Simulation summary

crystal & space group & case & method & remark & result & experiment \\
\hline
MoWSeTe₃ & P3̄m1 & - & RPBE & - & effective mass of electrons 0.52 m_0 & - \\
Cu5Pb2O6 & P-31m & - & SevenNet-0 (machine-learned potential) & - & Voigt–Reuss–Hill shear modulus 10.56 GPa; polycrystalline Young's modulus (Hill) 30.56 GPa; elastic modulus C11 107.5 GPa; elastic modulus C12 93.01 GPa; elastic modulus C13 83.29 GPa; elastic modulus C33 130.3 GPa & - \\
cassiterite (SnO₂) & - & applied [100]–[001] shear of +3.6% & DFT (PBEsol) & - & calculated Eg^dir 0.867 eV & unstrained SnO2 (rutile, P42/mnm): band gap = 3.7 eV (0 K) \\
CsBiF6 & R-3 & -0.5% biaxial strain in the (0001) plane & DFT (PBE) & without LO-TO splitting & ω_max(Γ) 512 cm^-1 & - \\
L10 FeNi & - & at 5 GPa & DFT (PBE) & - & net magnetization 1.55 μB per atom & FeNi (alloy, Fm-3m) at ambient pressure: saturation moment per atom = 1.64 μB (magnetic induction) \\
NiAs-type NiSe & - & - & hybrid DFT (HSE06) & - & calculated energy gap 0.00 eV & - \\
Ru3AuAlB7 & Pm & +1% biaxial strain in the (001) plane & WC & - & density of electronic states g(E) within roughly 0.4 eV on either side of the Fermi level 0.285 states/eV per atom & - \\
ordered Ge₀.₆₂₅Si₀.₃₇₅ & P3m1 & -3.6% axial strain in the [0001] direction & DFT (PBE) & - & strain-induced change in total energy 14.33 meV/atom; applied uniaxial stress (σ > 0 for tension) -5.623 GPa & - \\
ScY₃O₆ & P3m1 & at the lattice parameters of La₃ScO₆ & DFT (PBE) & - & calculated energy gap 3.25 eV & - \\
ZrO2 & Pca21 & +2% biaxial strain in the (001) plane & DFT (r2SCAN) & - & average volume per atom 11.7 Å^3/atom & unstrained ZrO2 (Pca21): volume = 11.28 Å³/atom (diffraction) \\
GeSSe & - & 2D slab, at the lattice parameters of SnSSe & hybrid DFT (HSE06) & - & ionization energy 6.76 eV & - \\
Zr₂SrBaO₆ & Imm2 & - & DFT (PBEsol) & - & calculated energy gap 3.40 eV & - \\